Calculated properties

formula & symmetry & case & functional & remark & result & experiment \\
\hline
Zr2VN3 & P-3m1 & on the lattice of Zr2NbN3 & PBE & - & calculated electronic band gap 0.0 eV & - \\
ZrSn2GeO8 & #35 & - & SevenNet-0 (machine-learned potential) & - & ΔHf -2.1 eV per atom & - \\
beta-GaSe & - & (0001) biaxial strain, ε = +2.4% & LDA & without LO-TO splitting & highest optical phonon frequency at Γ 307 1/cm & unstrained GaSe (hexagonal layered (beta), P63/mmc): highest zone-centre phonon 306.4 cm⁻¹ (single crystal, Raman scattering) \\
NaLiMg2F6 & #38 & under 5 GPa pressure & MS2 & - & hole effective mass (harmonic mean over directions) 2.211 mₑ & - \\
LuAg2RuO4 & #12 & - & PBE & - & calculated density 8.112 g/cm³; average nearest-neighbour interatomic distance 2.102 angstrom; lattice parameter a 12.89 angstrom; b lattice parameter 3.300 angstrom; c-axis length 5.412 angstrom; β (conventional cell) 98.72 deg & - \\
Sc3Tl & #221 & - & LDA+U & - & c44 38.92 GPa; ν_VRH 0.304; polycrystalline P-wave velocity 4.201 km/s; polycrystalline shear wave velocity 2.231 km/s; Debye temperature from elastic constants 267.9 K & - \\
body-centered cubic Ta & - & under 4.5 GPa pressure & revPBE & - & density of electronic states g(E) within roughly 0.2 eV on either side of the Fermi level 1.335 states/eV per atom; ⟨vF⟩ 5.915 10⁵ m/s & - \\
PbSnPAs & #160 & - & PBE+D3(BJ) & without LO-TO splitting & highest optical phonon frequency at Γ 359 1/cm & - \\
NiCoSi4 & R-3m & - & PET-OMat-S (machine-learned potential) & - & volume 13 Å3/atom & - \\
GeSi7C8 & #156 & uniaxial strain ε = +1% along [0001] & PET-OMAD-S+D3(BJ) (machine-learned potential) & - & strain energy Es 1.670 meV per atom; uniaxial stress (+ tensile, − compressive) 5.099 GPa & - \\
CuO & - & sheet & MACE-MPA-0 (machine-learned potential) & without LO-TO splitting & highest optical phonon frequency at Γ 472 1/cm & - \\
BiSb & #11 & - & MACE-MPA-0 (machine-learned potential) & - & shear modulus (VRH average) 10.52 GPa; E_VRH 28.34 GPa & - \\
rock-salt AgCl & - & (111) biaxial strain, ε = -3% & PBEsol & - & strain energy Es 3.478 meV per atom; mean in-plane stress (negative in compression) -0.735 GPa & - \\
Cd6Hg2MgZnTe10 & #6 & (001) biaxial strain, ε = +1% & PBE & doubtful: the gap is so narrow that the bands may be inverted & hole effective mass (harmonic mean over directions) 0.083 mₑ & - \\
WTe2 & - & sheet, +1% biaxial strain in its plane & LDA & - & calculated electronic band gap 1.1 eV & - \\
ReW3Se6Te2 & - & free-standing 2D crystal & LDA & doubtful & work function Φ 4.2 eV & - \\
Fe2PtNi & #25 & (010) biaxial strain, ε = -0.5% & LDA & - & magnetic moment per atom 1.5 Bohr magnetons per atom & - \\
Ir5CoAl6 & Cmmm & +1% uniaxial strain along [100] & PBE & - & density of electronic states g(E) within roughly 0.4 eV on either side of the Fermi level 0.252 states/eV per atom; spin polarization near EF 24.85 %; largest single-site spin moment (m_max) 0.670 Bohr magnetons; strain energy Es 1.221 meV per atom; uniaxial stress (+ tensile, − compressive) 2.932 GPa & - \\
InAlO3 & #161 & - & SevenNet-0 (machine-learned potential) & - & K0 161 GPa & - \\
MoAg & #123 & - & PBEsol & - & calculated electronic band gap 0.0 eV & - \\
TiSiO4 & F-43m & - & PBE+U & - & electron effective mass 3.60 mₑ & - \\
In2GaAlSbAs3 & #25 & uniaxial strain ε = -2% along [010] & PW91 & - & volume 28 Å3/atom & - \\
B2 CoFe & #221 & - & PBEsol & - & density of electronic states g(E) within roughly 0.2 eV on either side of the Fermi level 0.825 states/eV per atom; ⟨vF⟩ 3.618 10⁵ m/s; spin polarization near EF -62.20 %; shear modulus (VRH average) 98.41 GPa; E_VRH 256.1 GPa; c11 289.6 GPa & - \\
PtSe & #131 & - & HSEsol & - & calculated electronic band gap 0.9 eV & - \\